Computed values

Task: estimate the HSE06 hybrid DFT result for monoclinic K₂WO₃S in #12.
Answer: V/N 21.3 Å³/atom

Task: estimate the DFT (PBE) result for orthorhombic K₂PdP₂ in #63.
Answer: net spin moment 0.00 μB per atom

Task: estimate the r2SCAN meta-GGA result for Re3Ni3B2P in P-62m.
Answer: net spin moment 0.00 μB per atom

Task: estimate the HSE06 hybrid DFT result for orthorhombic Li₂SrGeO₄ in #40.
Answer: formation enthalpy -2.29 eV/atom

Q: What does r2SCAN+U give for orthorhombic Ba₂Sr₂Fe₄O₁₁ in #65?
A: The maximum local magnetic moment is 3.87 μ_B, the saturation magnetization is 0.00 T and the E(lowest non-FM order) − E(FM) is -115 meV per magnetic atom.

Task: estimate the r2SCAN meta-GGA result for tetragonal SrPtSbF in #129.
Answer: formation enthalpy -2.01 eV/atom

Task: estimate the r2SCAN+rVV10 result for tetragonal NbNi₅I₂ in #139.
Answer: V/N 17.3 Å³/atom

Task: estimate the r2SCAN+U result for cubic RbHgNiF₆ in #216.
Answer: D_calc 5.35 g/cm3, energy above the convex hull of competing phases 88 meV per atom and N(E_F) 0.13 per eV per atom

Task: estimate the DFT (PBE) result for triclinic Ag₃F₁₃ in #1.
Answer: D_calc 3.33 g/cm3, energy above the convex hull of competing phases 45 meV per atom and cohesive energy per atom 2.14 eV/atom

Task: estimate the r2SCAN meta-GGA result for monoclinic AuUO₄ in #14.
Answer: D_calc 9.58 g/cm3 and cohesive energy per atom 5.45 eV/atom

Task: estimate the HSE06 hybrid DFT result for Ca2ZnWO6 in I4/m.
Answer: computed minimum direct band gap 4.72 eV, D_calc 6.01 g/cm3 and energy above the convex hull of competing phases 76 meV per atom

Q: What does r2SCAN meta-GGA give for monoclinic CoCrO(PO₄) in #15?
A: The D_calc is 4.30 g/cm3, the energy above the convex hull of competing phases is 6 meV per atom and the cohesive energy per atom is 5.37 eV/atom.

Task: estimate the r2SCAN+rVV10 result for tetragonal HgO in #138.
Answer: net spin moment 0.00 μB per atom

Q: What does r2SCAN+rVV10 give for monoclinic Rb₂Pb₃O₇ in #12?
A: The net spin moment is 0.00 μB per atom.

Q: What does r2SCAN meta-GGA give for monoclinic KLiMoO₄ in #9?
A: The net spin moment is 0.00 μB per atom.

Q: What does HSE06 hybrid DFT give for monoclinic LiYS₂ in #12?
A: The V/N is 20.3 Å³/atom.

Task: estimate the r2SCAN meta-GGA result for ScV6Ge4Si2 in P6/mmm.
Answer: V/N 14.7 Å³/atom

Task: estimate the HSEsol result for CuAlSnS4 in P222.
Answer: V/N 21.0 Å³/atom

Experimentally, FeB (FeB type, Pnma) has a saturation moment per atom of 0.56 μB (bulk magnetic measurements).
Q: What does DFT (PBE) give for cubic FeB in #221?
A: The net spin moment is 0.00 μB per atom.

Task: estimate the r2SCAN meta-GGA result for monoclinic KMn₃AsTe₂ in #12.
Answer: D_calc 4.32 g/cm3 and cohesive energy per atom 3.27 eV/atom

Q: What does r2SCAN+U give for monoclinic NaCaVF₅ in #12?
A: The maximum local magnetic moment is 2.23 μ_B, the saturation magnetization is 0.00 T and the E(lowest non-FM order) − E(FM) is -56.9 meV per magnetic atom.

Experiment gives AgAsSe2 (rocksalt (B1), Fm-3m) a band gap of 0.9 eV.
Q: What does HSE06 hybrid DFT give for AgAsSe2 in C2/c?
A: The computed minimum direct band gap is 0.69 eV.

Task: estimate the r2SCAN meta-GGA result for tetragonal K₂MnSnP in #111.
Answer: V/N 28.5 Å³/atom

When LuOCl (R-3m) is measured, the formation enthalpy is -976.9 kJ/mol (powder, average of published experimental values).
Task: estimate the HSE06 hybrid DFT result for LuOCl in R-3m.
Answer: formation enthalpy -3.22 eV/atom